francium tin iodide Fr2SnI4 [#139], (100) slab, 6.1-Å-thick slab | HSE06 hybrid DFT | calculated lowest direct band-gap energy E_dir: 2.214 eV
calcium vanadium fluoride CaVF4 [#109] | r2SCAN meta-GGA | calculated maximum gap around the Fermi energy: 1.835 eV | calculated electronic gap between occupied and empty levels: 1.835 eV
Ca2PtAl3 [P63/mmc], neutral Al-on-Pt antisite, 36-atom cell, from the pure elements | optB88-vdW (remark: doubtful: it includes the strain energy of another functional's geometry) | E_f: 2.15 eV
UV2 [Fd-3m], La substituting for U, 1 in 8 | r2SCAN meta-GGA | lattice constant a: 7.325 Å | average of the 16 shortest interatomic distances from the doping site: 3.131 Å | relative change in volume per atom: 2.451 %
Rh3CuGa4 [I4/mmm], (100) surface, 8.0 Å film | HSE06 hybrid DFT | calculated VBM–CBM gap: 0.00 eV
W3Ag intermetallic [#71], (010) slab, 6.6-Å-thick slab | r2SCAN meta-GGA | mean distance to the closest neighbouring atom: 2.690 Å | film thickness t from the outermost nuclear positions: 4.713 Å | min. internuclear distance: 2.627 Å
kesterite Cu2ZnGeS4 [I-4] | vdW-DF2 | calculated maximum gap around the Fermi energy: 0.632 eV | calculated electronic gap between occupied and empty levels: 0.632 eV; vs experiment: band gap = 2.07 eV (300 K, optical transmission)
AgAuAl [Fmm2] | WC | calculated VBM–CBM gap: 0.00 eV